Calculated properties

crystal & symmetry & theory & volume per atom [Å³/atom] & experiment \\
\hline
KF & Fm3̄m & r2SCAN+rVV10 & 18.4 & volume = 19.11 Å³/atom (diffraction) \\